Simulation summary

Calculations on the GdMg2(110) surface (#227) (Mg termination above GdMg and, on the other side, GdMg termination above Mg) with r²SCAN yield a mean surface energy of 0.99 J/m² and a mean tensile surface stress averaged over directions of 0.3 N/m.
With HSE06, we obtain for the (010) surface of Sr3Al4O9 (P-1) (ending in Sr over O, from the bulk band edges) an electron affinity of 0.13 eV.
When GeS2 (P21/c) is measured, the volume is 25.78 Å³/atom (diffraction). Calculations on beta-GeS2 (P21/c) with r2SCAN+rVV10 yield a volume of 25.8 Å³ per atom.
With r2SCAN+rVV10 with HSE06 band edges, we obtain for In on Cd's site in MgHgCd2Se4 (I-42m) (in the growth that favours it most) a formation energy with Fermi level at valence band top (charge +1) of -1.14 eV and a formation energy with Fermi level at valence band top (charge 0) of 0.45 eV.
With r2SCAN+rVV10 with HSE06 band edges, we obtain for Gd on In's site in InAsS3 (Cmc21) a zero phonon line (hole capture at charge -2) of 1.06 eV, a relaxation energy (hole capture at charge -2) of 0.60 eV, a mean phonon energy (hole capture at charge -2) of 20 meV, a lower bound on the Huang Rhys factor (hole capture at charge -2) of 30.0, a classical barrier to nonradiative capture (hole capture at charge -2) of 0.09 eV and an emission peak if radiative (hole capture at charge -2) of 0.46 eV.
Calculations on N on O's site in Zr3SiO8 (I-42m) (site 8i at 0.2 0.2 0.42) with r2SCAN with HSE06 band edges yield a transition level above valence band (+3/+2) of 1.37 eV, a transition level below conduction band (+3/+2) of 4.28 eV, a transition level above valence band (0/-1) of 1.89 eV and a transition level below conduction band (0/-1) of 3.76 eV.
With r²SCAN, we obtain for a dilute Si impurity in N2TiV (#123) (remark: it replaces V) a heat of solution at saturation of 1.69 eV and a change of volume of -1.8 Å³ per solute atom.
With r²SCAN, we obtain for the ordered Na0.25Li0.75NH2(112) surface (#82) (LiH termination above LiH and NH2, from the bulk band edges) an ionization potential of 4.52 eV.
Calculations on the GaGeNi(100) surface (#216) (Ni termination above GaGe) with r²SCAN yield a work function of 4.11 eV.
Calculations on interstitial Na in Na2PtH6 (Fm-3m) with r2SCAN with HSE06 band edges yield a transition level above valence band (+1/0) of 4.47 eV and a transition level below conduction band (+1/0) of 0.13 eV.
With r2SCAN with HSE06 band edges, we obtain for Rh vacancy in RhSbP (P21/c) (remark: further charges may be stable) a zero phonon line (hole capture at charge -1) of 0.37 eV, a relaxation energy (hole capture at charge -1) of 0.06 eV, an emission peak if radiative (hole capture at charge -1) of 0.31 eV and an emission width at 300 K (hole capture at charge -1) of 0.13 eV.
With r2SCAN with HSE06 band edges, we obtain for interstitial Lu in Lu2O11Ti4 (#15) (remark: further charges may be stable) a transition level above valence band (+3/+2) of 3.69 eV and a transition level below conduction band (+3/+2) of 1.12 eV.
With DD-RSH-CAM, we obtain for Te on the Hg site in ordered Hg0.125Cd0.875Te (#216) (remark: further charges may be stable) a zero phonon line (electron capture at charge +1) of 1.11 eV, a relaxation energy (electron capture at charge +1) of 0.39 eV, a mean phonon energy (electron capture at charge +1) of 15 meV, a lower bound on the Huang Rhys factor (electron capture at charge +1) of 26.5, a classical barrier to nonradiative capture (electron capture at charge +1) of 0.33 eV and an emission peak if radiative (electron capture at charge +1) of 0.72 eV.
Calculations on a Si atom occupying a Ga lattice site in As4CdGa4Se (#160) (3a site, fractional coordinates 0, 0, 0.4, growth limit where the defect forms most readily) with r2SCAN with HSE06 band edges yield a formation energy with Fermi level in mid gap of 0.01 eV.
Calculations on a neutral Ge vacancy in PrAg2Ge2 (I4/mmm) (Ge-rich) with r²SCAN yield a defect formation energy of 1.27 eV.
With r2SCAN+rVV10 with HSE06 band edges, we obtain for a P vacancy in InP (remark: further charges may be stable) an emission width at 300 K (hole capture at charge -1) of 0.34 eV.